Computed values

According to r²SCAN+rVV10, BiSbAs2 (R3m, no. 160) has a formation energy of 0.0 eV/atom.
According to r²SCANh, BaCuO2 (Cmcm) has a formation energy of -1.9 eV/atom.
According to r²SCAN+rVV10, DyBiSbAsSe6 (P21/m) has a formation energy of -0.7 eV/atom.
According to r²SCAN+rVV10, BiCs3 (Fm-3m, no. 225) has a formation energy of -0.5 eV/atom.
At the rev-vdW-DF2 level, BiTlO2 (P4mm, no. 99) shows a formation energy of -1.0 eV/atom.
According to r2SCAN, AgPSe (Cmc21) has a formation energy of -0.1 eV/atom.
According to r²SCAN+U, ilmenite-type TaLiO3 has a formation energy of -3.0 eV/atom. As measured, TaLiO3 (hexagonal, R3c) has a formation enthalpy of -1419.2 kJ/mol, or -2.9418 eV/atom (298 K).
According to r2SCAN, TaHfYB6 (P6mm, no. 183) has a formation energy of -0.9 eV/atom.
According to r2SCAN, InTaSe2 (P63/mmc) has a formation energy of -0.7 eV/atom.
According to HSE06, Al2CTe (I-42d) has a formation energy of -0.2 eV/atom.
At the r2SCAN level, Cu2MoO4 (C2/c) shows a formation energy of -1.3 eV/atom.
According to r²SCAN+rVV10, GeTeO4 (P21/m, no. 11) has a formation energy of -1.4 eV/atom.
At the r2SCAN level, BeAs (I4/mmm) shows a formation energy of -0.1 eV/atom.
According to r2SCAN, YRhN2 (R-3m) has a formation energy of -0.9 eV/atom.
According to r²SCAN+U+rVV10, layered LiCoO2 (R-3m) has a formation energy of -1.7 eV/atom. Experimentally, it has a formation enthalpy of -678.1 kJ/mol, or -1.757 eV/atom (powder, 298 K, high-temperature oxide melt drop solution calorimetry).
At the r²SCAN+rVV10 level, Zr3CaS6 (C2/m, no. 12) shows a formation energy of -2.0 eV/atom.
According to r2SCAN, Zr5Al2N7 (P3m1, no. 156) has a formation energy of -1.7 eV/atom.
According to PBEsol, GaPr4La (P-3m1, no. 164) has a formation energy of -0.1 eV/atom.
According to r2SCAN, IrSr2O4 (Pbam, no. 55) has a formation energy of -2.1 eV/atom.
At the r2SCAN level, GaS (Pnma) shows a formation energy of -0.8 eV/atom. When GaS (P63/mmc) is measured, the formation enthalpy is -210 kJ/mol, or -1.09 eV/atom (298 K, thermochemical tables).
According to r²SCAN+rVV10, Mn6Al6Si5 (I4/mmm) has a formation energy of -0.3 eV/atom.
According to r2SCAN, Cu3Zn (Pm-3m) has a formation energy of -0.1 eV/atom. Measurements on Cu3Zn (phase not stated) find a formation enthalpy of -30.1 kJ/mol, or -0.0781 eV/atom (298 K).
At the r²SCAN+rVV10 level, PtSeS (F-43m, no. 216) shows a formation energy of -0.4 eV/atom.
At the r2SCAN level, Sn4Cu6Si6P12S (I-43m, no. 217) shows a formation energy of -0.2 eV/atom.